formula	symmetry	system	theory	remark	result	experimental value
F1 Se2	#1	-	r²SCAN+D3(BJ)	-	unit cell dimension a 4.758 Å; cell parameter along the b axis 5.622 Å; lattice parameter c 6.211 Å	-
Al2 Ba1 S4	#125	-	DFT (PBEsol)	-	wavenumber of the lowest-lying optical phonon at the Brillouin zone centre (negative if imaginary) 39.05 cm⁻¹	-
Al3 In5 P1 Sb7	#6	Bi_Sb (site 4 of 7), on 1 of 14 sublattice sites	r²SCAN+SOC	doubtful: it includes the strain energy of another functional's geometry	substitutional energy 0.6 eV	-
Au4 Mn3	#139	(110) facet, slab thickness = 11.7 Å	PET-OMat-S (machine-learned potential)	not the ground state	γ_surf 0.9 J/m^2	-
Mn1 Ni4 Si6	#121	-	MACE-MPA-0 (machine-learned potential)	-	atomic volume 14 Å³/atom	-
Co2 Ni1 Ta1	#119	(100) facet, slab thickness = 5.4 Å	DFT (PBEsol)	-	work function φ 4.6 eV	-
Co1 Ni2 Pd3 Ti6	#65	-	EAM (force field)	doubtful: it relaxed to a cell whose proportions differ from the given one's by over 8%	Hill-averaged shear modulus G_H 30.88 GPa; aggregate Young's modulus Y (VRH) 85.71 GPa; maximum zone-centre vibrational frequency of the computational cell 276.2 cm⁻¹; enthalpy of mixing ΔH_mix from the P4/mmm end members Ti2CoPd and Ti2NiPd 0.521 meV atom⁻¹; Poisson's ratio from the Hill-averaged bulk and shear moduli 0.388; polycrystalline longitudinal elastic wave velocity v_l 4.896 km/s	-
Al3 Cu3 Pt4	#156	(11-20) facet, slab thickness = 4.2 Å	WC	doubtful	density of states within about 0.2 eV of the Fermi energy 0.381 states/eV per atom	-
O6 Sr2 Ta1 Ti1	#225	neutral Vac_O, supercell of 30 atoms	PBEsol+DMFT	-	largest long-lived d-shell local moment in the paramagnetic state 0.343 μ_B; largest instantaneous d-shell moment m_inst 1.349 μ_B	-
Eu2Sn2O7 pyrochlore	-	S_O (next to 4 Eu), on 1 of 28 sublattice sites	r2SCAN meta-GGA	-	density of states within about 0.4 eV of the Fermi energy 0.226 states/eV per atom; spin polarisation near the Fermi level 98.94 %; net spin magnetization integrated over the cell 48 μ_B; maximum site-projected spin moment 5.943 μ_B	-
B2 TiCo	-	-	DFT-LDA	-	density of states within about 0.4 eV of the Fermi energy 1.360 states/eV per atom; maximum site-projected spin moment 0.001 μ_B	-
Al1 Ir1 Li1 Ta1	#216	-	PET-MAD-S 1.6 (machine-learned potential)	-	wavenumber of the lowest-lying optical phonon at the Brillouin zone centre (negative if imaginary) 171.0 cm⁻¹	-
B6 Nb1 Ta2	#162	-	TPSS	-	density of states within about 0.4 eV of the Fermi energy 0.322 states/eV per atom	-
Au1 Cu1 O4 Rb10 Te2	#139	-	BEEF-vdW	-	median photon energy of the optical transitions 5.004 eV	-
Bi1 Pt1 Se1	#198	W_Bi, on 1 of 8 sublattice sites	r²SCAN+SOC	doubtful: it includes the strain energy of another functional's geometry	substitutional energy 2.5 eV	-
Au2 Ga1 Pd1 Sc4	#166	neutral Sc_Pd, supercell of 32 atoms	r2SCAN meta-GGA	-	density of states within about 0.4 eV of the Fermi energy 0.810 states/eV per atom	-
Ba2 Pd1 Sr1	#71	-	HSE06 hybrid DFT	-	density of states within about 0.2 eV of the Fermi energy 0.518 states/eV per atom	-
CoTi2Ge2	P4/mbm	(100) surface, 9.1 Å film	r2SCAN meta-GGA	-	avg. NN distance r_NN 2.412 Å; slab thickness between the outermost nuclei 8.423 Å; closest atom–atom distance 2.279 Å	-
Ni4 Pd1	-	(110) thin film, ~8 Å slab cut parallel to the {210} planes of the cubic parent structure	HSEsol	-	theoretical bandgap 0.0 eV	-
delafossite AgInO2	R-3m	-	MS0	-	theoretical largest spacing between adjacent energy levels near the Fermi level 0.471 eV; theoretical highest occupied to lowest unoccupied eigenvalue gap 0.471 eV	band gap 1.9 eV (α, delafossite)
Na3Ba3PBi2	P31m	neutral P interstitial, 27-atom cell, from the pure elements	DFT (PBEsol)	doubtful	formation enthalpy 0.2 eV	-
Hf2TaNbGe2	Immm	Zr substituting for Hf, 1 in 10	HSE06 hybrid DFT	doubtful: it includes the strain energy of another functional's geometry	substitutional energy -0.3 eV	-
La2PtZn3Ga4	P-4m2	-	r²SCAN+D3(BJ)-ATM	-	density of states within about 0.4 eV of the Fermi energy 0.414 states/eV per atom	-
Cu7Al	Fm-3m	neutral Al-on-Cu antisite (next to 2 Al and 10 Cu), 32-atom cell, Cu-rich	DFT-LDA	doubtful: it includes the strain energy of another functional's geometry	formation enthalpy 0.2 eV	-
Ga4 Mn1	#229	Pt_Ga, on 1 of 32 sublattice sites	vdW-DF2	-	density of states within about 0.4 eV of the Fermi energy 0.367 states/eV per atom; net spin magnetization integrated over the cell 0.000 μ_B; maximum site-projected spin moment 0.692 μ_B	-
Mg4 Pt1 Si2	#166	(11-20) facet, slab thickness = 6.6 Å	HSE06 hybrid DFT	-	density of states within about 0.2 eV of the Fermi energy 0.320 states/eV per atom	-
C1 Mg1 N2	#194	Sb_Mg, on 1 of 18 sublattice sites	DFT (PBEsol)	-	net spin magnetization integrated over the cell 1 μ_B; maximum site-projected spin moment 0.275 μ_B	-
F1 Tl1	#59	-	r2SCAN meta-GGA	doubtful: it relaxed to a cell whose proportions differ from the given one's by over 8%	formation energy -1.9 eV/atom	F1 Tl1 (Pbcm): formation enthalpy -324.6 kJ/mol (298 K)
Mg2 O4 Si1	#70	-	DFT (PBEsol)	-	atomic volume 10 Å³/atom	Mg2 O4 Si1 (Pnma): volume 10.37 Å³/atom (diffraction)
Mg1 Pt4 Sc5	#123	(101) facet, slab thickness = 9.8 Å	r2SCAN meta-GGA	-	γ_surf 1.7 J/m^2	-
Mo2 V9	#12	-	r2SCAN meta-GGA	-	unit cell dimension a 12.45 Å; cell parameter along the b axis 4.294 Å; lattice parameter c 6.477 Å; lattice angle β of the conventional cell 119.9 °	-
Mo1 S4 Se2 Te2 W3	#156	As_S (site 4 of 4), on 1 of 16 sublattice sites	rVV10	-	substitutional energy 1.6 eV	-